Calculated properties

PBEsol predicts that Pb3ZrHf2O9 (space group Pmm2) has a V/N of 14.2 Å³ per atom.
Measurements on YAlO3 (P63/mmc) find a volume of 12.34 Å³/atom (diffraction). PBEsol predicts that YAlO3 (space group R-3c) has a V/N of 10.0 Å³ per atom.
PET-OMat-S (machine-learned potential) predicts that Sn2HfGeN4 (space group Cm) (uniaxial strain ∥ [100]: +2.25%) has a V/N of 16.1 Å³ per atom.
Measurements on Pd3Sn (Pm-3m) find a volume of 15.61 Å³/atom (diffraction). PBE predicts that Pd3Sn (space group P-6m2) has a V/N of 17.9 Å³ per atom.
PET-MAD-S 1.6 (machine-learned potential) predicts that MgZn2O3 (space group Cmc21) (-3% biaxial strain in the (001) plane) has a V/N of 11.4 Å³ per atom.
r2SCAN gives NaW2S4 (space group P2/m) a V/N of 19.4 Å³ per atom.
Experiment gives AuIn2 (Fm-3m) a volume of 22.91 Å³/atom (diffraction). rSCAN gives AuIn2 (space group P-3m1) a V/N of 23.5 Å³ per atom.
r2SCAN+D3(BJ) predicts that Cd4Zn2S5Te (space group P3m1) has a V/N of 24.5 Å³ per atom.